{"formula": "zinc-blende ZnS", "sg": "F-43m", "case": "(110) surface, 7.7 Å film", "xc": "HSE06@PBE", "conduction band minimum below the vacuum level [eV]": 3.26, "measured": "electron affinity = 3.8 eV ((110) face, photoemission ionisation energy minus band gap)"}
{"formula": "rhombohedral LiNbO3 (11-20) surface", "sg": "R3c", "case": "thickness t = 7.6 Å", "xc": "DFT-LDA", "conduction band minimum below the vacuum level [eV]": 4.74, "measured": "LiNbO3 (R3c): electron affinity = 1.5 eV"}
{"formula": "wurtzite AlAs", "sg": "P63mc", "case": "(11-20) surface, 10.0 Å film", "xc": "r2SCAN meta-GGA", "conduction band minimum below the vacuum level [eV]": 3.84, "measured": "AlAs (F-43m): electron affinity = 3.5 eV (approximate value)"}
{"formula": "CrAsBr", "sg": "P3m1", "case": "freestanding sheet, 1-layer", "xc": "rev-vdW-DF2", "remark": "doubtful", "conduction band minimum below the vacuum level [eV]": 5.01}
{"formula": "2H-WS2", "sg": "P63/mmc", "case": "freestanding sheet, 1-layer", "xc": "rev-vdW-DF2", "conduction band minimum below the vacuum level [eV]": 4.01, "measured": "WS2 (R3m): electron affinity = 3.62 eV (film, 1 layer, inverse photoemission with UPS)"}
{"formula": "ordered Ga0.5Al0.5N (010) surface", "sg": "Pmc21", "case": "thickness t = 5.5 Å", "xc": "DFT (PBE)", "conduction band minimum below the vacuum level [eV]": 3.54}
{"formula": "alpha-quartz GeO2 (0001) surface", "sg": "P3221", "case": "thickness t = 7.6 Å", "xc": "HSE06@PBE", "conduction band minimum below the vacuum level [eV]": 5.08}
{"formula": "alpha-PbO", "sg": "P4/nmm", "case": "freestanding sheet, 3 ML", "xc": "DFT (PBEsol)", "conduction band minimum below the vacuum level [eV]": 2.53}
{"formula": "ordered W0.5Mo0.5SeTe", "sg": "Pmn21", "case": "freestanding sheet, 1-layer", "xc": "DFT (PBEsol)", "remark": "doubtful", "conduction band minimum below the vacuum level [eV]": 4.48}
{"formula": "chalcopyrite ZnSnAs2 (110) surface", "case": "thickness t = 10.3 Å", "xc": "WC", "conduction band minimum below the vacuum level [eV]": 4.57}
{"formula": "K2AgTaS4 (010) surface", "sg": "Fddd", "case": "thickness t = 6.8 Å", "xc": "DFT-LDA", "conduction band minimum below the vacuum level [eV]": 2.74}
{"formula": "Al4PAs3", "sg": "Cm", "case": "(010) surface, 7.9 Å film", "xc": "DFT-LDA", "conduction band minimum below the vacuum level [eV]": 4.02}
{"formula": "InTeI", "case": "freestanding sheet", "xc": "DFT (PBE)", "conduction band minimum below the vacuum level [eV]": 4.17}
{"formula": "Zn3SSeTe (010) surface", "sg": "Cm", "case": "thickness t = 6.1 Å", "xc": "DFT (PBE)", "conduction band minimum below the vacuum level [eV]": 3.63}
{"formula": "rhombohedral YOF (0001) surface", "case": "thickness t = 18.8 Å", "xc": "DFT (PBEsol)", "conduction band minimum below the vacuum level [eV]": 1.75}
{"formula": "YSeH (11-20) surface", "sg": "P-6m2", "case": "thickness t = 9.5 Å", "xc": "HSE06@PBE", "conduction band minimum below the vacuum level [eV]": 2.73}
{"formula": "InTe", "sg": "P63/mmc", "case": "sheet, 1 layer", "xc": "r2SCAN meta-GGA", "conduction band minimum below the vacuum level [eV]": 3.72}
{"formula": "In3AlGa2S3Se3", "sg": "Cm", "case": "sheet, 2 layers", "xc": "PBE0@PBE", "remark": "doubtful", "conduction band minimum below the vacuum level [eV]": 3.27}
{"formula": "Sb2S3", "sg": "Pnma", "case": "freestanding sheet, 3 ML", "xc": "r2SCAN+rVV10", "conduction band minimum below the vacuum level [eV]": 4.15}
{"formula": "In6Se5S", "sg": "Cm", "case": "freestanding sheet, 2 ML", "xc": "r2SCAN+D3(BJ)", "remark": "doubtful", "conduction band minimum below the vacuum level [eV]": 4.46}
{"formula": "InGa2P3 (010) surface", "sg": "Imm2", "case": "thickness t = 17.7 Å", "xc": "DFT (PBE)", "conduction band minimum below the vacuum level [eV]": 4.25}
{"formula": "ZrSeS2", "sg": "Pm", "case": "freestanding sheet, 2 ML", "xc": "DFT-LDA", "remark": "doubtful", "conduction band minimum below the vacuum level [eV]": 5.24}
{"formula": "ZrGeTe4 (110) surface", "sg": "Cmc21", "case": "thickness t = 3.8 Å", "xc": "DFT-LDA", "conduction band minimum below the vacuum level [eV]": 4.08}
{"formula": "orthorhombic MgSiN2", "sg": "Pna21", "case": "(010) surface, 16.2 Å film", "xc": "LAK", "conduction band minimum below the vacuum level [eV]": 2.11}